DFT results

tetragonal MgZnC (P4/mmm, No. 123), m/n superlattice, m = 2, n = 2; PBEsol; lowest photon energy hν with α ≥ 10 μm⁻¹: 1.978 eV; reflectance at 589 nm: 34.05 %; index of refraction at 589 nm: 3.716; k (589 nm): 0.546; index of refraction at 193 nm: 1.692; k (193 nm): 2.793
orthorhombic PbS2 (lead(IV) sulfide) (Pnnm, No. 58); GW (G₀W₀@HSE06); lowest photon energy hν with α ≥ 10 μm⁻¹: 2.032 eV; reflectance at 589 nm: 32.73 %; index of refraction at 589 nm: 3.523; k (589 nm): 0.701; index of refraction at 193 nm: 1.840; k (193 nm): 1.748
tetragonal yttrium niobate; MN12-SX; lowest photon energy hν with α ≥ 10 μm⁻¹: 6.143 eV; reflectance at 589 nm: 12.30 %; index of refraction at 589 nm: 2.080; k (589 nm): 0.000; index of refraction at 193 nm: 3.023; k (193 nm): 0.411
orthorhombic ordered Ag2SiTe0.5S0.5Se2 (Pmc21, No. 26), m/n superlattice, m = 2, n = 2; PBEsol; lowest photon energy hν with α ≥ 10 μm⁻¹: 1.818 eV; reflectance at 589 nm: 33.99 %; index of refraction at 589 nm: 3.528; k (589 nm): 0.936; index of refraction at 193 nm: 1.937; k (193 nm): 1.732
Ba2CPNI2 (Cm); DD-RSH-CAM; lowest photon energy hν with α ≥ 10 μm⁻¹: 4.488 eV; reflectance at 589 nm: 10.97 %; index of refraction at 589 nm: 1.990; k (589 nm): 0.000; index of refraction at 193 nm: 2.180; k (193 nm): 0.881
orthorhombic InSe (indium monoselenide) (Pnnm, No. 58); HSE06; lowest photon energy hν with α ≥ 10 μm⁻¹: 2.207 eV; reflectance at 589 nm: 35.13 %; index of refraction at 589 nm: 3.897; k (589 nm): 0.222; index of refraction at 193 nm: 1.746; k (193 nm): 2.075
tetragonal LaLuK2F8 (P4/mmm, No. 123), m/n superlattice, m = 1, n = 1; HSE03; lowest photon energy hν with α ≥ 10 μm⁻¹: 9.381 eV; reflectance at 589 nm: 4.110 %; index of refraction at 589 nm: 1.509; k (589 nm): 0.000; index of refraction at 193 nm: 1.604; k (193 nm): 0.000
TiGeO4 (P-421m), 2 + 2 superlattice; HSE06; lowest photon energy hν with α ≥ 10 μm⁻¹: 4.673 eV; reflectance at 589 nm: 13.81 %; k (589 nm): 0.000; index of refraction at 193 nm: 1.853
monoclinic ordered Mg0.75Zn0.25Se0.5S0.5 (Pm, No. 6), m/n superlattice, m = 2, n = 2; evGW@r2SCAN; lowest photon energy hν with α ≥ 10 μm⁻¹: 5.466 eV; reflectance at 589 nm: 11.89 %; index of refraction at 589 nm: 2.052; k (589 nm): 0.000; index of refraction at 193 nm: 2.790; k (193 nm): 0.572
tetragonal CuAgSc2S4 (I-4, No. 82), m/n superlattice, m = 1, n = 1; HSE12s; lowest photon energy hν with α ≥ 10 μm⁻¹: 3.355 eV; reflectance at 589 nm: 19.93 %; index of refraction at 589 nm: 2.613; k (589 nm): 0.000; index of refraction at 193 nm: 2.096; k (193 nm): 1.202
ScGaN2 (Pmc21); r2SCANh; lowest photon energy hν with α ≥ 10 μm⁻¹: 4.636 eV; reflectance at 589 nm: 18.66 %; index of refraction at 589 nm: 2.521; k (589 nm): 0.000; index of refraction at 193 nm: 3.238; k (193 nm): 2.179
monoclinic Ba2CPNIBr (Pm, No. 6), m/n superlattice, m = 2, n = 2; evGW0@r2SCAN; lowest photon energy hν with α ≥ 10 μm⁻¹: 4.817 eV; reflectance at 589 nm: 10.09 %; index of refraction at 589 nm: 1.931; k (589 nm): 0.000; index of refraction at 193 nm: 2.018; k (193 nm): 0.581
trigonal Rb2Pb2AsBi (P3m1, No. 156); HSE12s; lowest photon energy hν with α ≥ 10 μm⁻¹: 1.167 eV; reflectance at 589 nm: 37.22 %; index of refraction at 589 nm: 3.545; k (589 nm): 1.389; index of refraction at 193 nm: 0.598; k (193 nm): 1.307
trigonal ordered Zn0.5Cd0.5CN2 (P-3m1, No. 164), m/n superlattice, m = 3, n = 3; BEEF-vdW; lowest photon energy hν with α ≥ 10 μm⁻¹: 3.755 eV; reflectance at 589 nm: 15.80 %; index of refraction at 589 nm: 2.319; k (589 nm): 0.000; index of refraction at 193 nm: 2.130; k (193 nm): 1.114
orthorhombic ordered AlSb0.5As0.5 (Cmmm, No. 65), m/n superlattice, m = 3, n = 3; PBEsol; lowest photon energy hν with α ≥ 10 μm⁻¹: 2.232 eV; reflectance at 589 nm: 38.36 %; index of refraction at 589 nm: 4.227; k (589 nm): 0.329; index of refraction at 193 nm: 0.869; k (193 nm): 2.350
reidite (zirconium silicate); MGGAC; lowest photon energy hν with α ≥ 10 μm⁻¹: 5.103 eV; reflectance at 589 nm: 11.37 %; index of refraction at 589 nm: 2.017; k (589 nm): 0.000; index of refraction at 193 nm: 2.587; k (193 nm): 0.391; vs measured: ZrSiO4 (zircon, I41/amd): refractive index = 1.96
monoclinic ordered Cs0.5Rb0.5CN (Pm, No. 6), m/n superlattice, m = 1, n = 1; PBEsol; lowest photon energy hν with α ≥ 10 μm⁻¹: 5.649 eV; reflectance at 589 nm: 6.983 %; index of refraction at 589 nm: 1.718; k (589 nm): 0.000; index of refraction at 193 nm: 2.194; k (193 nm): 0.370
monoclinic CaCdP (C2/m, No. 12); HSE12; lowest photon energy hν with α ≥ 10 μm⁻¹: 2.563 eV; reflectance at 589 nm: 31.97 %; index of refraction at 589 nm: 3.602; k (589 nm): 0.001; index of refraction at 193 nm: 1.101; k (193 nm): 1.881
monoclinic MgCdC3 (P2/c, No. 13), m/n superlattice, m = 2, n = 2; PBEsol; lowest photon energy hν with α ≥ 10 μm⁻¹: 1.522 eV; reflectance at 589 nm: 36.95 %; index of refraction at 589 nm: 3.709; k (589 nm): 1.165; index of refraction at 193 nm: 1.847; k (193 nm): 1.514
beta-RbCuC2; TASK; lowest photon energy hν with α ≥ 10 μm⁻¹: 2.716 eV; reflectance at 589 nm: 12.03 %; index of refraction at 589 nm: 2.062; k (589 nm): 0.000; index of refraction at 193 nm: 1.215; k (193 nm): 0.346
orthorhombic InS (indium monosulfide) (Pnnm, No. 58); HSE06; lowest photon energy hν with α ≥ 10 μm⁻¹: 2.771 eV; reflectance at 589 nm: 25.55 %; index of refraction at 589 nm: 3.044; k (589 nm): 0.000; index of refraction at 193 nm: 1.946; k (193 nm): 2.050
SnGeSe4 (I-4), 1 + 1 superlattice; MVS; lowest photon energy hν with α ≥ 10 μm⁻¹: 2.912 eV; reflectance at 589 nm: 20.88 %; index of refraction at 589 nm: 2.683; k (589 nm): 0.000; index of refraction at 193 nm: 2.060; k (193 nm): 1.570
LaGaTeSe (Pm), 2 + 2 superlattice; MS-PBEl; lowest photon energy hν with α ≥ 10 μm⁻¹: 1.819 eV; reflectance at 589 nm: 45.55 %; index of refraction at 589 nm: 4.815; k (589 nm): 1.249; index of refraction at 193 nm: 1.111; k (193 nm): 2.312
tetragonal LuKF4 (P4/mmm, No. 123); HSE03; lowest photon energy hν with α ≥ 10 μm⁻¹: 9.917 eV; reflectance at 589 nm: 4.002 %; index of refraction at 589 nm: 1.500; k (589 nm): 0.000; index of refraction at 193 nm: 1.586; k (193 nm): 0.000
Ba2CPNBr2 (Cm); TASK; lowest photon energy hν with α ≥ 10 μm⁻¹: 3.982 eV; reflectance at 589 nm: 9.679 %; index of refraction at 589 nm: 1.903; k (589 nm): 0.000; index of refraction at 193 nm: 1.869; k (193 nm): 0.435
B2AsP (P-4m2), 4 + 4 superlattice; MGGAC; lowest photon energy hν with α ≥ 10 μm⁻¹: 4.154 eV; reflectance at 589 nm: 24.52 %; index of refraction at 589 nm: 2.962; k (589 nm): 0.001; index of refraction at 193 nm: 5.097; k (193 nm): 2.784
AlGaSSe2 (Imm2), 1 + 1 superlattice; HSE06; lowest photon energy hν with α ≥ 10 μm⁻¹: 4.371 eV; reflectance at 589 nm: 15.28 %; index of refraction at 589 nm: 2.283; k (589 nm): 0.000; index of refraction at 193 nm: 2.639; k (193 nm): 1.526
cubic BAs (F-43m); HSE06; lowest photon energy hν with α ≥ 10 μm⁻¹: 4.199 eV; reflectance at 589 nm: 24.80 %; index of refraction at 589 nm: 2.984; k (589 nm): 0.000; index of refraction at 193 nm: 4.863; k (193 nm): 2.355; vs measured: refractive index = 3.04 (at 908 nm, Fabry-Perot interference)
tetragonal ordered CuAl0.5Ga0.5S2 (I-4, No. 82), m/n superlattice, m = 1, n = 1; r2SCANh; lowest photon energy hν with α ≥ 10 μm⁻¹: 3.351 eV; reflectance at 589 nm: 20.46 %; index of refraction at 589 nm: 2.652; k (589 nm): 0.000; index of refraction at 193 nm: 2.700; k (193 nm): 1.005
orthorhombic AlGaTe3 (Pmm2, No. 25), m/n superlattice, m = 2, n = 2; HSE06; lowest photon energy hν with α ≥ 10 μm⁻¹: 3.214 eV; reflectance at 589 nm: 22.16 %; index of refraction at 589 nm: 2.779; k (589 nm): 0.001; index of refraction at 193 nm: 1.779; k (193 nm): 2.181
tetragonal Ga2SSe2 (I41md, No. 109); HSE06; lowest photon energy hν with α ≥ 10 μm⁻¹: 3.918 eV; reflectance at 589 nm: 16.54 %; index of refraction at 589 nm: 2.371; k (589 nm): 0.000; index of refraction at 193 nm: 2.685; k (193 nm): 1.644
KO (Cmce); r²SCAN; lowest photon energy hν with α ≥ 10 μm⁻¹: 3.817 eV; reflectance at 589 nm: 5.993 %; index of refraction at 589 nm: 1.648; k (589 nm): 0.000; index of refraction at 193 nm: 1.874; k (193 nm): 0.153